Sr2MnSi2O7 (P-421m) by HSE06 hybrid DFT -> calculated band gap 4.35 eV
Rb4PtSi2O7 (P-1) by HSE06 hybrid DFT -> calculated band gap 4.27 eV
SnNiTeO6 (P-31c) by HSE06 hybrid DFT -> calculated band gap 3.48 eV
Li2O2 (P-6m2) by HSE06 hybrid DFT -> calculated band gap 3.92 eV; vs experiment: Li2O2 (P63/mmc): optical gap = 3.0 eV (powder, 295 K, UV/Vis diffuse reflectance)
Ca3Ce2TiAs6 (C2/m) by HSE06 hybrid DFT -> calculated band gap 0.53 eV
BaCu5Au7 (Imm2) by HSE06 hybrid DFT -> calculated band gap 0.00 eV
C10H16N10S2Zn (C2/c) by r2SCAN+rVV10 -> calculated band gap 4.75 eV
WYCa2O6 (P21/c) by HSE06 hybrid DFT -> calculated band gap 1.10 eV